Computed values

r2SCAN+rVV10 predicts that rhombohedral LiCrTe2 (R-3m) has a maximum atomic magnetic moment μ_max of 3.20 μB, a μ_0M_s of 0.00 T and an E(lowest non-FM order) − E(FM) of -6 meV per magnetic atom. In experiments on LiCrTe2 (P-3m1), the ordered moment is 3.09 μB (for Cr, 1.8 K, neutron powder diffraction).

r2SCAN+U gives monoclinic nickel(II) metavanadate (C2/c) (remark: the magnetic order is undecided) a maximum atomic magnetic moment μ_max of 1.70 μB, a μ_0M_s of 0.20 T and an E(lowest non-FM order) − E(FM) of 0.0 meV per magnetic atom.

r2SCAN+U gives triclinic La8Mo8O35 (P-1) a maximum atomic magnetic moment μ_max of 0.40 μB, a μ_0M_s of 0.00 T and an E(lowest non-FM order) − E(FM) of -55 meV per magnetic atom.

HSEsol gives triclinic Pm31YbN31S (P-1) (remark: 4f moments left out; the magnetic order is undecided) a maximum atomic magnetic moment μ_max of 0.99 μB and a μ_0M_s of 0.01 T.

r2SCAN meta-GGA gives hexagonal CoRh3 (P6_3/mmc) a maximum atomic magnetic moment μ_max of 2.28 μB, a μ_0M_s of 0.85 T, an abs(P(E_F)) of 14 % and an E(lowest non-FM order) − E(FM) of 126 meV per magnetic atom.

r2SCAN meta-GGA predicts that cubic Laves phase SrIr2 has a maximum atomic magnetic moment μ_max of 0.26 μB, a μ_0M_s of 0.10 T, an abs(P(E_F)) of 4 % and an E(lowest non-FM order) − E(FM) of 6 meV per magnetic atom.

r2SCAN+U gives tetragonal MgNiSiO4 (P4_122) a maximum atomic magnetic moment μ_max of 1.69 μB, a μ_0M_s of 0.00 T and an E(lowest non-FM order) − E(FM) of -3 meV per magnetic atom.

r2SCAN meta-GGA gives hexagonal Laves phase Mn2Co3Ge (P63/mmc) a maximum atomic magnetic moment μ_max of 3.84 μB, an abs(P(E_F)) of 62 % and an E(lowest non-FM order) − E(FM) of 22 meV per magnetic atom.

r2SCAN+U gives monoclinic Sc9W4O26 (C2/m) (remark: the magnetic order is undecided) a maximum atomic magnetic moment μ_max of 0.44 μB, a μ_0M_s of 0.03 T and an E(lowest non-FM order) − E(FM) of 0.0 meV per magnetic atom.

r2SCAN meta-GGA gives rhombohedral MnNiAl2 (R-3m) (remark: the magnetic order is undecided) a maximum atomic magnetic moment μ_max of 3.12 μB, a μ_0M_s of 0.00 T, an abs(P(E_F)) of 0.00 % and an E(lowest non-FM order) − E(FM) of -4 meV per magnetic atom. As measured, Ni0.5Mn0.5Al (alloy, Pm-3m) has a saturation moment per atom of 0.385 μB (4 K, vibrating sample magnetometry).

r2SCAN+rVV10 predicts that tetragonal SrScSb (P4/nmm) has a maximum atomic magnetic moment μ_max of 0.80 μB, a μ_0M_s of 0.22 T, an abs(P(E_F)) of 23 % and an E(lowest non-FM order) − E(FM) of 8 meV per magnetic atom.

r2SCAN meta-GGA gives cubic LiYCo12Ni8AlB6 (F-43m) a maximum atomic magnetic moment μ_max of 1.60 μB, a μ_0M_s of 0.75 T, an abs(P(E_F)) of 32 % and an E(lowest non-FM order) − E(FM) of 34 meV per magnetic atom.

r2SCAN+U gives orthorhombic V2Mo3O12 (Pca2_1) a maximum atomic magnetic moment μ_max of 0.98 μB, a μ_0M_s of 0.00 T and an E(lowest non-FM order) − E(FM) of -6 meV per magnetic atom.

r2SCAN meta-GGA gives NbMnSi (P-62m) a maximum atomic magnetic moment μ_max of 2.82 μB, a μ_0M_s of 0.00 T, an abs(P(E_F)) of 0.00 % and an E(lowest non-FM order) − E(FM) of -80 meV per magnetic atom.

r2SCAN+U gives GeV2O6 (C2/m) a maximum atomic magnetic moment μ_max of 0.77 μB, a μ_0M_s of 0.00 T and an E(lowest non-FM order) − E(FM) of -0.8 meV per magnetic atom.

r2SCAN meta-GGA predicts that NbMnCo2Sb2 (I-42d) has a maximum atomic magnetic moment μ_max of 3.94 μB, a μ_0M_s of 0.45 T, an abs(P(E_F)) of 100 % and an E(lowest non-FM order) − E(FM) of 59 meV per magnetic atom.

r2SCAN+rVV10 predicts that cubic Sr2La2Bi3 (I2_13) has a maximum atomic magnetic moment μ_max of 0.23 μB, a μ_0M_s of 0.05 T, an abs(P(E_F)) of 96 % and an E(lowest non-FM order) − E(FM) of 8 meV per magnetic atom.

r2SCAN+rVV10 gives triclinic Bi12MoSb11Te36 (P1) (remark: the magnetic order is undecided) a maximum atomic magnetic moment μ_max of 2.19 μB, a μ_0M_s of 0.02 T and an E(lowest non-FM order) − E(FM) of -1 meV per magnetic atom.

HSE06 hybrid DFT predicts that monoclinic La2FeGaO6 (P2_1/c) has a maximum atomic magnetic moment μ_max of 3.98 μB and an E(lowest non-FM order) − E(FM) of -155 meV per magnetic atom.

r2SCAN+U gives Ni9O14 (P-1) a maximum atomic magnetic moment μ_max of 1.67 μB, a μ_0M_s of 0.00 T and an E(lowest non-FM order) − E(FM) of -86 meV per magnetic atom.

r2SCAN meta-GGA predicts that Pt15RuAsS15 (P1) (remark: the magnetic order is undecided) has a maximum atomic magnetic moment μ_max of 0.66 μB, a μ_0M_s of 0.02 T and an E(lowest non-FM order) − E(FM) of -1 meV per magnetic atom.

r2SCAN+rVV10 predicts that monoclinic NiNb7S16 (P2_1/m) has a maximum atomic magnetic moment μ_max of 0.43 μB, a μ_0M_s of 0.00 T and an E(lowest non-FM order) − E(FM) of -17.7 meV per magnetic atom.

r2SCAN meta-GGA predicts that InCr6Te8 (P-3m1) has a maximum atomic magnetic moment μ_max of 3.77 μB, a μ_0M_s of 0.69 T, an abs(P(E_F)) of 78 % and an E(lowest non-FM order) − E(FM) of 71 meV per magnetic atom.

r2SCAN+rVV10 gives triclinic Al7RuSi16O42(O2)3 (P1) (remark: the magnetic order is undecided) a maximum atomic magnetic moment μ_max of 1.32 μB, a μ_0M_s of 0.04 T and an E(lowest non-FM order) − E(FM) of 0.0 meV per magnetic atom.